| crystal | space group | method | remark | cell volume per atom [Å³ per atom] | measured |
|---|---|---|---|---|---|
| barium zinc oxide | #63 | r²SCAN | - | 15 | BaZnO2 (P3121): volume = 17.00 Å³/atom (diffraction) |
| WPt6Cu5 | #65 | r²SCAN | - | 14 | - |
| WNi2Pt4Cu5 | #8 | SevenNet-l3i5 (machine-learned potential) | doubtful: it relaxed to a cell whose proportions differ from the given one's by over 8% | 13 | - |
| Sc2CoSiGe | #12 | vdW-DF3-opt2 | - | 16 | - |
| ScAl4As3Se3 | #25 | r²SCAN | - | 25 | - |
| Zn3SeTe2 | #9 | HSE06 | - | 27 | - |
| Zr3TiSe12 | #8 | HSE06+D3 | - | 24 | - |
| rock-salt barium monoxide | - | PBEsol | - | 21 | - |
| ScGeSb | #129 | PBEsol | - | 21 | - |
| CdHgS2 | #65 | Stillinger-Weber (force field) | - | 27 | - |
| Mn4FeCo3Al4 | I4mm | PBEsol | - | 11 | - |
| MgCdSeTe | #9 | HSE06 | - | 31 | - |
| Ba4GeTeI2 | #10 | SevenNet-l3i5 (machine-learned potential) | - | 46 | - |
| La2Pd2Au3 | #12 | PBEsol | - | 21 | - |
| CdZn2Se3 | #156 | r²SCAN | - | 25 | - |
| CsCl-type ruthenium monoaluminide | - | LDA | - | 13 | volume = 13.39 Å³/atom (diffraction) |